Computed values

Calculations on B1 potassium fluoride with PBE yield a Voigt-Reuss-Hill Poisson ratio ν_VRH of 0.262, a polycrystalline longitudinal sound velocity of 4.636 km s⁻¹, a transverse wave speed cT in a polycrystalline solid of 2.634 km s⁻¹ and an elastic Debye temperature θD of 321.7 K. As measured, it has a Poisson's ratio of 0.274 (298 K), a longitudinal speed of sound of 4.618 km/s (rock salt, 295 K, Hill average of single-crystal constants, ultrasonic pulse), a transverse speed of sound of 2.587 km/s (298 K) and a Debye temperature of 336 K (measured at about half the Debye temperature).